Simulation summary

Si3Sn (P-4m2)
functional: PBEsol
mean atomic volume: 23 Å^3/atom

Al5AsP4 (R3m)
functional: PET-MAD-S 1.6 (machine-learned potential)
mean atomic volume: 21 Å^3/atom

N2NbZr (P-6m2), +3% axial strain in the [11-20] direction
functional: PBE
lowest q = 0 optical phonon frequency ν_opt (minus sign if imaginary): 139.3 cm⁻¹

Al3In2N7Sc2 (R3m)
functional: SevenNet-0 (machine-learned potential)
G_VRH: 81.94 GPa
Hill-averaged Young's modulus: 213.9 GPa
C11: 299.4 GPa
C12: 148.9 GPa
C13: 90.34 GPa
C33: 392.4 GPa

AlCu (R-3m), (10-10)-plane biaxial strain: +1%
functional: PBE
DOS within ~0.2 eV of EF: 0.315 states/eV per atom
energy relative to the unstrained structure: 1.041 meV atom⁻¹
⟨σ∥⟩ (tension positive): 1.396 GPa

Ge5Se2Te3 (R-3m)
functional: PBEsol
heat of formation: -0.1 eV atom⁻¹

RuCuAl2 (P4/mmm)
functional: PET-OMat-S (machine-learned potential)
lowest q = 0 optical phonon frequency ν_opt (minus sign if imaginary): 141.2 cm⁻¹

AuCoCu2Sn4 (P3m1), at a pressure of 4.5 GPa
functional: PBE
DOS within ~0.2 eV of EF: 0.406 states/eV per atom

CdGe3Cu2O6 (P4mm)
functional: LDA
remark: doubtful: it includes the strain energy of another functional's geometry
heat of formation: -1.0 eV atom⁻¹

Al2GaInP4 (R3m), under uniaxial strain of +1.5% in the [0001] direction, other dimensions fixed
functional: PBEsol
computed minimum direct energy gap: 1.161 eV

NSc (P63mc), lattice fixed to that of GaN
functional: PBE
static dielectric constant: 11
experiment: NSc (Fm-3m): static permittivity 29.5 (film, spectroscopic ellipsometry)

Sb2SnTe4, 2D sheet, biaxially strained in plane by +1.6%
functional: PBE
conduction band minimum below the vacuum level: 4.5 eV